Simulation summary

| Formula | Symmetry | Case | Theory | Remark | Heat of formation [eV per atom] | experiment |
|---|---|---|---|---|---|---|
| MoWCoNi | P4/nmm | 1 + 1 superlattice | SevenNet-l3i5 (machine-learned potential) | - | 0.1 | - |
| BaPdRuSiGe | C222 | 1/1 SL | rSCAN | - | -0.7 | - |
| La2PdPtGe4 | Amm2 | 1 + 1 superlattice | mBEEF | doubtful: it includes the strain energy of another functional's geometry | -1.0 | - |
| Cs₂Cd₂PBi | P4mm | - | OFR2 | doubtful: it includes the strain energy of another functional's geometry | -0.4 | - |
| Pt4NiCu3 | P4/mmm | - | mBEEF | doubtful: it includes the strain energy of another functional's geometry | -0.2 | - |
| B2 MgY | Pm-3m | - | HSE06 hybrid DFT | - | -0.1 | formation enthalpy = -25.3 kJ/mol (by calorimetry) |
| Ta₃Nb₃Pt₂ | R32 | 1/1 SL | TPSS | doubtful: it includes the strain energy of another functional's geometry | -0.4 | - |
| VFe2Si | F-43m | - | SevenNet-0 (machine-learned potential) | - | -0.4 | - |
| Hf₆PtPd | Pm3̄ | - | HSE06 hybrid DFT | - | -0.4 | - |
| ZnGaPO | Pmc2₁ | - | DFT-LDA | doubtful: it includes the strain energy of another functional's geometry | -0.9 | - |
| NiGe2 | Fm-3m | - | SevenNet-0 (machine-learned potential) | - | -0.2 | - |
| Sr2CoGe | R3m | - | vdW-DF2 | doubtful: it includes the strain energy of another functional's geometry | -0.3 | - |
| Ti₄AlGaO₂ | P3̄m1 | 2/2 SL | HSE06 hybrid DFT | - | -1.5 | - |
| MnAlB | C2/m | - | RPA@r2SCAN | - | -0.3 | - |
| YLu | P3̄m1 | 4/4 SL | r2SCAN-L | doubtful: it includes the strain energy of another functional's geometry | 0.0 | - |
| TaMo2 | Fd-3m | - | PET-OMat-S (machine-learned potential) | - | 0.0 | - |
| Sc₄Fe₄Si₃Ge | Pm | - | PET-OMat-S (machine-learned potential) | - | -0.7 | - |
| AlGaSnBi₂ | P4/mmm | 2/2 SL | GGA-PBEsol | - | 0.1 | - |
| Ti₃Sn | Pm3̄m | - | DFT-LDA | doubtful: it includes the strain energy of another functional's geometry | -0.3 | - |
| CoGaGe | Pnma | - | r2SCAN meta-GGA | - | -0.1 | - |
| ZnGa₂Se₂S₂ | Cmm2 | 1/1 SL | DFT-LDA | doubtful: it includes the strain energy of another functional's geometry | -0.7 | - |
| GaBiS | C2/m | - | MS0 | doubtful: it includes the strain energy of another functional's geometry | -0.3 | - |
| TiPtGeSi | Pm | - | SevenNet-0 (machine-learned potential) | - | -0.6 | - |
| CrHfTaC₃ | Imm2 | - | SevenNet-0 (machine-learned potential) | - | -0.4 | - |
| InSeH | Pm | - | rev-vdW-DF2 | - | -0.3 | - |
| Ta₂WTi | P4/mmm | - | GGA-PBEsol | - | 0.0 | - |
| CsCl-type MnRh | - | - | DFT-LDA | doubtful: it includes the strain energy of another functional's geometry | 0.1 | - |
| A15 Mo3Si | Pm-3n | - | r2SCAN+SOC | - | -0.3 | formation enthalpy = -27.82 kcal/mol (298 K) |
| TlSb₂ | P6/mmm | - | GGA-PBEsol | - | 0.0 | - |
| ZrSnPt₂S₂Se₆ | Pm | 1/1 SL | r2SCAN+D3(BJ) | - | -0.7 | - |
| KInO₂ | P6₃/mmc | - | r2SCAN meta-GGA | - | -1.8 | - |
| Ti₄PdCu | Cmmm | - | MACE-MPA-0 (machine-learned potential) | - | -0.3 | - |